Formula  Space group  Case  Method  Result  experimental value
trigonal PtSeTe  P3m1, #156  point defect Sb_{Pt}, 16.7% Sb-doped  DFT-PBEsol  lattice parameter a 3.936 angstrom; c-axis length 5.100 angstrom; average of the 6 shortest interatomic distances from the doping site 2.850 angstrom; lattice volume change on a per-atom basis 4.547 %  -
TiSiGe  P2/c  -  DFT-PBEsol  lattice parameter a 6.007 angstrom; unit-cell edge length b 4.873 angstrom; c-axis length 6.001 angstrom; mass density 5.621 g/cm^3; mean nearest-neighbor separation 2.545 angstrom; conventional-cell β 91.73 °  -
rhombohedral GeSb2STe3  R3m, #160  point defect Cl_{S}, substitution level 1/4  rev-vdW-DF2  lattice parameter a 4.237 angstrom; c-axis length 39.57 angstrom; average of the 6 shortest interatomic distances from the doping site 3.015 angstrom; lattice volume change on a per-atom basis 1.536 %  -
tetragonal ordered HfVGe0.5Si0.5  P4mm, #99  point defect Zr_{V}, substitution level 1/8  DFT-PBEsol  lattice parameter a 3.667 angstrom; c-axis length 7.227 angstrom; average of the 8 shortest interatomic distances from the doping site 2.670 angstrom; lattice volume change on a per-atom basis 2.519 %  -
Sr2TiRuO6  I4/m  -  DFT-PBE  lattice parameter a 5.577 angstrom; c-axis length 7.887 angstrom  -
trigonal Bi5SbSe6  P3m1, #156  point defect Sn_{Bi} (site 3 of 5), substitution level 1/15  PBE+D3(BJ)  lattice parameter a 4.155 angstrom; c-axis length 22.81 angstrom; average of the 6 shortest interatomic distances from the doping site 2.987 angstrom; lattice volume change on a per-atom basis -0.726 %  -
SnSi2Ge3  I-4m2  C substituting for Ge (next to 2 Si and 2 Sn), under +1% of biaxial strain in the (001) plane, 1 in 15  DFT-PBEsol  lattice parameter a 4.085 angstrom; c-axis length 16.63 angstrom; average of the 4 shortest interatomic distances from the doping site 2.126 angstrom; lattice volume change on a per-atom basis -2.796 %  -
rhombohedral In2TeP  R-3m, #166  -  DFT (r2SCAN)  lattice parameter a 4.102 angstrom; c-axis length 20.52 angstrom  -
tetragonal InPS4  I-4, #82  -  DFT (LDA)  lattice parameter a 5.516 angstrom; c-axis length 8.908 angstrom  a = 5.6, c = 9.02 Å (structure determination)
orthorhombic ordered Cd0.5Zn0.5S0.5Se0.5  Pmm2, #25  -  DFT-PBE  lattice parameter a 4.072 angstrom; unit-cell edge length b 4.122 angstrom; c-axis length 5.881 angstrom  -
h-WO3  P6/mmm, #191  -  DFT-PBEsol  lattice parameter a 7.392 angstrom; c-axis length 3.801 angstrom; mass density 6.420 g/cm^3; mean nearest-neighbor separation 1.902 angstrom; closest atom–atom distance 1.901 angstrom  a = 7.298, c = 3.899 Å (powder, diffraction); WO3 (monoclinic, P21/c): density 7.2 g/cm³
orthorhombic TiO2  Pnma, #62  point defect N_{O} (2-fold site), substitution level 1/16  DFT-PBE  lattice parameter a 6.074 angstrom; unit-cell edge length b 3.806 angstrom; c-axis length 8.935 angstrom; average of the 2 shortest interatomic distances from the doping site 1.896 angstrom; lattice volume change on a per-atom basis 1.199 %  -
monoclinic MgAl  P2/m, #10  point defect Li_{Mg} (13-fold site), 5.56% Li-doped  DFT-PBEsol  lattice parameter a 5.036 angstrom; unit-cell edge length b 3.054 angstrom; c-axis length 7.562 angstrom; average of the 13 shortest interatomic distances from the doping site 3.065 angstrom; lattice volume change on a per-atom basis -0.493 %  -
orthorhombic ordered MoSi0.5Ge1.5  Pmc21, #26  -  DFT-PBEsol  lattice parameter a 3.415 angstrom; unit-cell edge length b 8.486 angstrom; c-axis length 6.247 angstrom  -
rhombohedral PtCoO2  R-3m, #166  -  DFT-PBEsol  lattice parameter a 2.806 angstrom; c-axis length 17.73 angstrom  a = 2.82, c = 17.8 Å (delafossite)
Ga5AlP6  P3m1  -  DFT-PBE  lattice parameter a 3.881 angstrom; c-axis length 19.18 angstrom  -
trigonal ordered CuGa0.5In0.5O2  P-3m1, #164  -  DFT-PBEsol  lattice parameter a 3.135 angstrom; c-axis length 11.52 angstrom  -
monoclinic In3Al2NAs4  Cm, #8  point defect Zn_{Al} (site 2 of 2), substitution level 1/6  DFT-PBEsol  lattice parameter a 6.942 angstrom; unit-cell edge length b 4.013 angstrom; c-axis length 16.86 angstrom; average of the 4 shortest interatomic distances from the doping site 2.428 angstrom; lattice volume change on a per-atom basis -0.381 %  -
tetragonal ordered Hf0.5Zr0.5N  P4/nmm, #129  -  DFT-PBEsol  lattice parameter a 3.198 angstrom; c-axis length 9.059 angstrom  -
Ge2SSe  -  sheet  DFT-PBEsol  lattice parameter a 3.844 angstrom; unit-cell edge length b 4.067 angstrom; thickness t measured between outermost atomic centres 2.477 angstrom  -
hexagonal Mo3TlSe3  P63/m, #176  -  DFT-PBEsol  lattice parameter a 8.895 angstrom; c-axis length 4.473 angstrom; mass density 7.900 g/cm^3; mean nearest-neighbor separation 2.709 angstrom; closest atom–atom distance 2.597 angstrom  a = 8.94, c = 4.5 Å (Tl2Mo6Se6 type, X-ray diffraction)
cubic NaBaSrO6Cl  F-43m, #216  point defect Ca_{Na}, substitution level 1/4  DFT-PBEsol  lattice parameter a 7.940 angstrom; average of the 6 shortest interatomic distances from the doping site 2.230 angstrom; lattice volume change on a per-atom basis 1.757 %  -
tetragonal GeSc2Te4  I-4m2, #119  -  DFT-PBE  lattice parameter a 5.910 angstrom; c-axis length 11.70 angstrom; mass density 5.468 g/cm^3; mean nearest-neighbor separation 2.910 angstrom; closest atom–atom distance 2.883 angstrom  -
tetragonal TaNb2Co3  P4/mmm, #123  point defect Zr_{Nb}, substitution level 1/8  DFT (r2SCAN)  lattice parameter a 3.086 angstrom; c-axis length 9.272 angstrom; average of the 8 shortest interatomic distances from the doping site 2.721 angstrom; lattice volume change on a per-atom basis 0.967 %  -